With GGA-PBEsol, we obtain for full-Heusler SnCo2Ti a volume of 13.5 Å³/atom. Experimentally, it has a volume of 13.91 Å³/atom (diffraction).
Calculations on matlockite-type BaFBr with GGA-PBEsol yield a volume of 24.7 Å³/atom. In experiments on it, the volume is 25.20 Å³/atom (diffraction).
With PBEsol+U, we obtain for Pb2ZrTiO6 (space group P4mm) a volume of 13.4 Å³/atom.
Calculations on wurtzite AlSb (space group P63mc) with GGA-PBE yield a volume of 30.2 Å³/atom. As measured, AlSb (F-43m) has a volume of 28.86 Å³/atom (diffraction).
Calculations on GePb2C2 (space group R3m) with DFT-LDA yield a volume of 18.2 Å³/atom.
Calculations on CsCl-type CdGd with LAK yield a volume of 28.4 Å³/atom.
Calculations on RuCoNi2Si8 (ruthenium cobalt nickel silicide) (space group R-3m) with GGA-PBE yield a volume of 13.6 Å³/atom.
Calculations on monoclinic Ga2S3 (space group Cc) with GGA-PBE yield a volume of 22.9 Å³/atom. As measured, it has a volume of 21.34 Å³/atom (294 K, diffraction).